{"formula": "Cd2Hg2MgTe5", "sg": "I-4m2", "xc": "r2SCAN+rVV10", "volumetric mass density [g/cc]": 6.22, "ΔE vs. competing phases [meV per atom]": 4, "crystal binding energy relative to isolated atoms [eV atom⁻¹]": 2.32}
{"formula": "Rh7Mg4P6(1 0 0) slab", "sg": "Im-3m", "xc": "DFT-r2SCAN", "specific surface energy [J m-2]": 1.57}
{"formula": "Bi5LaO9", "sg": "Cm", "xc": "r2SCAN+rVV10", "volumetric mass density [g/cc]": 8.67, "ΔE vs. competing phases [meV per atom]": 80, "crystal binding energy relative to isolated atoms [eV atom⁻¹]": 4.53}
{"formula": "LiHC2O2", "sg": "P-1", "xc": "the RPA on formation and cohesion (on r2SCAN's orbitals)", "cohesive energy in the random-phase approximation [eV atom⁻¹]": 4.94, "RPA formation energy [eV atom⁻¹]": -1.13}
{"formula": "Ti4ZrN", "sg": "C2/c", "xc": "DFT-r2SCAN", "mean atomic volume [A^3/atom]": 16.0}
{"formula": "YLiAsH", "sg": "P4/nmm", "xc": "r2SCAN+rVV10", "calculated band gap [eV]": 0.00}
{"formula": "TiWP2", "sg": "P-3m1", "case": "(20-21) surface", "xc": "DFT-r2SCAN", "specific surface energy [J m-2]": 1.78}
{"formula": "YAsS", "sg": "P4/nmm", "xc": "r2SCAN+rVV10", "volumetric mass density [g/cc]": 5.30, "ΔE vs. competing phases [meV per atom]": 17, "crystal binding energy relative to isolated atoms [eV atom⁻¹]": 5.31, "DOS at E_F [per eV per atom]": 0.07}
{"formula": "NbCuTe2", "sg": "P21/m", "xc": "r2SCAN+rVV10", "G [GPa]": 43, "Young's modulus E [GPa]": 109}
{"formula": "NiZr2As2", "sg": "P63/mmc", "xc": "DFT-r2SCAN", "calculated band gap [eV]": 0.00}
{"formula": "Sc3SiTe2", "sg": "C2/m", "case": "(131) surface", "xc": "r2SCAN+rVV10", "work function [eV]": 3.70}
{"formula": "(CH7N4)(N2SO2F5)", "sg": "P-1", "xc": "DFT-HSE06", "calculated band gap [eV]": 5.12}
{"formula": "Y2MnFeO6", "sg": "P21/c", "xc": "DFT-HSE06", "calculated E_g^dir [eV]": 2.25}
{"formula": "Cs2MnF5", "sg": "P4/mmm", "xc": "r2SCAN+U", "volumetric mass density [g/cc]": 3.97, "ΔE vs. competing phases [meV per atom]": -28}
{"formula": "AlGaN2", "sg": "P3m1", "xc": "AFQMC on cohesion (with the RPA's size correction)", "AFQMC cohesive energy [eV atom⁻¹]": 5.21, "correlation share of E_coh [%]": 39}
{"formula": "rock-salt ScS", "sg": "Fm-3m", "xc": "DFT-r2SCAN", "formation energy from the elements [eV atom⁻¹]": -2.11, "experiment": "formation enthalpy = -413 kJ/mol (NaCl type, 298 K)"}
{"formula": "In4Pd15Zr", "sg": "P4/mmm", "xc": "DFT-HSE06", "calculated band gap [eV]": 0.00}
{"formula": "sulvanite-type NbCu3Te4", "xc": "r2SCAN+rVV10", "calculated band gap [eV]": 1.07}
{"formula": "Sn2Lu2O7", "sg": "Fd-3m", "xc": "DFT-r2SCAN", "mean atomic volume [A^3/atom]": 12.4}
{"formula": "Ba3P6O6N8", "sg": "P-3", "xc": "DFT-HSE06", "calculated band gap [eV]": 6.03}
{"formula": "CoSn3", "sg": "I41/acd", "xc": "DFT-r2SCAN", "mean atomic volume [A^3/atom]": 21.0}
{"formula": "PdNiSi", "sg": "P-62m", "xc": "DFT-r2SCAN", "G [GPa]": 71, "Young's modulus E [GPa]": 191}
{"formula": "RuLa4", "sg": "I41/amd", "xc": "DFT-r2SCAN", "bulk modulus B_0 [GPa]": 31}
{"formula": "Ti2ReB2", "sg": "P4/mbm", "xc": "DFT-r2SCAN", "formation energy from the elements [eV atom⁻¹]": -0.90}
{"formula": "HgAg2SiTeS3(1 1 0) slab", "sg": "Cm", "xc": "r2SCAN+rVV10", "specific surface energy [J m-2]": 0.43}
{"formula": "GaCoNa2O4", "sg": "P21", "xc": "DFT-HSE06", "magnetic moment per atom [μB/atom]": 0.00}
{"formula": "Rh4YCe", "sg": "F-43m", "case": "compare: mixture", "xc": "DFT-PBEsol", "PBEsol equilibrium volume [A^3/atom]": 17.28, "E_form at the PBEsol level [eV atom⁻¹]": -0.679}
{"formula": "CrNi2S4", "sg": "Imma", "xc": "DFT-r2SCAN", "maximum magnetic moment on an individual atom [Bohr magnetons]": 2.56, "magnetic polarization J [T]": 0.22, "absolute value of the spin polarization at E_F [%]": 69}
{"formula": "Rh2MnO4", "sg": "Fd-3m", "xc": "r2SCAN+U", "magnetic moment per atom [μB/atom]": 0.00}
{"formula": "ilmenite NiTiO3", "sg": "R-3", "xc": "DFT-r2SCAN", "magnetic moment per atom [μB/atom]": 0.00, "experiment": "saturation moment per atom = 0.446 μB (in a saturating field, 1.5 K, pulsed-field magnetisation)"}
{"formula": "MnMoP", "sg": "Pnma", "xc": "DFT-r2SCAN", "maximum magnetic moment on an individual atom [Bohr magnetons]": 2.31, "magnetic polarization J [T]": 0.00, "absolute value of the spin polarization at E_F [%]": 0.00, "energy by which FM order is favored over the best competing order [meV per magnetic atom]": -78}
{"formula": "Cu3K3P2(0001) slab", "sg": "R-3m", "xc": "DFT-r2SCAN", "remark": "may be polar", "specific surface energy [J m-2]": 0.47}